Calculated properties

anti-Ruddlesden-Popper Sr4Sb2O (space group I4/mmm, No. 139) was studied in MACE-MPA-0+D3(BJ) (machine-learned potential), where its bulk elastic modulus equals 44 GPa.
orthorhombic Hg2NiOF4 (space group Cmc2_1, No. 36) was studied in PBE+U, where its calculated k-mesh bandgap (can be wider than the actual bandgap, values under 0.1 eV given as 0) equals 1.01 eV.
Within PET-OMAD-S (machine-learned potential), Ni2InSn (space group P4mm) (at 4 GPa) is found to have a V/N of 15.5 Å³/atom.
Within PBE, tetragonal TaNbN (space group P4/nmm, No. 129) (-1.6% [110] uniaxial strain) is found to have an electronic density of states near the Fermi level (within about 0.2 eV) of 0.568 states/eV per atom.
Within PBE+U, EuFe2Co2Ge2 (space group Pnnm) is found to have a V/N of 15.2 Å³/atom.
Within revPBE, cubic neodymium gallate (space group Pm-3m, No. 221) is found to have a total magnetic moment per atom of 0.61 μB/atom.
Within PBE, FePtPdNi (space group Pmmm) (+2.4% biaxial strain in the (010) plane) is found to have a total magnetic moment per atom of 1.17 μB/atom.
Within GFN1-xTB (tight binding), trigonal Si2GeSn (space group P3m1, No. 156) (-1.5% [1-100] uniaxial strain) is found to have a V/N of 24.4 Å³/atom.
In experiments on SbSI (Pnma), the band gap is 1.89 eV (paraelectric orthorhombic Pnma, single crystal, 300 K, optical absorption spectroscopy). Within HSE06@PBE, paraelectric antimony sulfoiodide (space group Pnma, No. 62) is found to have a calculated energy gap of 2.30 eV.
Experiment gives unstrained RbO3Cl (R3m) a = 6.089, c = 8.174 Å and a density of 3.19 g/cm³ (298 K). RbO3Cl (space group R3m) (+0.8% uniaxial strain along [1-100]) was studied in PBE, where its c-axis lattice parameter equals 9.130 Å, its ρ_calc equals 2.869 g/cm³, its average nearest-neighbor distance ⟨dNN⟩ equals 1.821 Å, its minimum distance from Rb to its nearest neighbors equals 3.062 Å, its first-shell Rb bond distance (max.) equals 3.184 Å and its average lateral strain equals -0.463 %.
Within HSE06@PBE, trigonal Zn3S2Se (space group P3m1, No. 156) (P = 1.5 GPa) is found to have a calculated min. direct gap of 2.771 eV.
tetragonal Pb2ZrHfO6 (space group P4mm, No. 99) was studied in revTPSS, where its directionally averaged hole effective mass (harmonic mean) equals 0.551 mₑ.
Within PBE, monoclinic Si2GeN4 (space group P2_1/m, No. 11) (-1% [010] uniaxial strain) is found to have a directionally averaged hole effective mass (harmonic mean) of 1.146 mₑ.
monoclinic Ge2OF5 (space group C2/m, No. 12) was studied in PBE (remark: doubtful: it includes the strain energy of another functional's geometry), where its ΔEf equals -2.12 eV per atom.
orthorhombic Ru2CuNi (space group Pmmm, No. 47) was studied in PW91, where its electronic density of states near the Fermi level (within about 0.2 eV) equals 1.158 states/eV per atom and its Fermi-surface average of vF equals 3.353 10⁵ m/s.
Within r2SCAN, trigonal Ru6Ir (space group P-3m1, No. 164) is found to have a ΔEf of -0.02 eV per atom.
trigonal TaNb2WC2 (space group P3m1, No. 156) (-2% equibiaxial strain in (0001)) was studied in vdW-DF, where its calculated energy gap equals 0.00 eV.
Within MACE-MPA-0 (machine-learned potential), tetragonal LaAl6 (space group P4/nbm, No. 125) is found to have a lowest zone-centre optic mode frequency (negative when imaginary) of 38.54 cm^-1.
Within SevenNet-l3i5 (machine-learned potential), rhombohedral Hg2Zn5S6Te (space group R3m, No. 160) (+1% equibiaxial strain in (0001)) is found to have a V/N of 23.7 Å³/atom.
Within LDA, trigonal B2NP (space group P3m1, No. 156) (+1% equibiaxial strain in (11-20)) is found to have a V/N of 8.7 Å³/atom.
Within MACE-MPA-0 (machine-learned potential), rhombohedral Ru4CSi3 (space group R3, No. 146) is found to have a bulk elastic modulus of 158 GPa.
Within r2SCAN, Au3In4Sn2 (space group P-3m1) is found to have a V/N of 24.2 Å³/atom.
orthorhombic SiGe7 (space group Pmm2, No. 25) (shear strain of +1.5% between the [100] and [010] directions) was studied in PBE (remark: without LO-TO splitting), where its highest Γ-point phonon frequency equals 372 cm^-1.
Within PBEsol, a 2D form of ZrTiSe2Te2 (remark: doubtful) is found to have a work function of 4.92 eV.